Calculated properties

We ran DFT-r2SCAN on PdSnTe [P213] and found that its bulk modulus is 86 GPa.
When the (0001) surface plane of SiC [R3m] is calculated with DFT-r2SCAN (remark: may be polar), the surface energy is 4.23 J/m2. In experiments on SiC (phase not stated), the mean surface energy is 2.8 J/m² (ceramic).
We ran DFT-r2SCAN on Zr3NiN [Cmcm] and found that its density is 7.12 g/cm³, its energy above competing phases is -39 meV/atom, its cohesive energy is 6.35 eV/atom and its states at Fermi level is 0.47 per eV per atom.
We ran DFT-r2SCAN on LiMgOF [P4/mmm] and found that its shear modulus is 96 GPa and its Young's modulus is 228 GPa.
We ran DFT-r2SCAN on Cr2Te4O11 [P21] and found that its volume is 15.1 Å³/atom. Measurements on Cr2Te4O11 (P21/c) find a volume of 14.93 Å³/atom (diffraction).
We ran r2SCAN+rVV10 on TlAs [P4/nmm] and found that its volume is 25.0 Å³/atom.
We ran r2SCAN+rVV10 on ordered RbNa0.25Li0.75O [Cm] and found that its shear modulus is 17 GPa and its Young's modulus is 44 GPa.
When the (116) surface plane of Ca2Pd7ZnP3 [I-4m2] is calculated with DFT-r2SCAN, the surface energy is 1.14 J/m2.
When Mg3In6Te8 [P-3m1] is calculated with r2SCAN+rVV10, the volume is 29.6 Å³/atom.
We ran DFT-r2SCAN on Rb4Si11O24 [P-4] and found that its energy of formation is -2.81 eV/atom.
We ran DFT-r2SCAN on Nb4Al4Si7C14 [P3m1] and found that its density is 4.44 g/cm³, its energy above competing phases is 58 meV/atom, its cohesive energy is 6.50 eV/atom and its states at Fermi level is 0.05 per eV per atom.
When Zr10Ir3Bi3O2 [P-62m] is calculated with DFT-PBEsol, the bulk modulus is 150 GPa.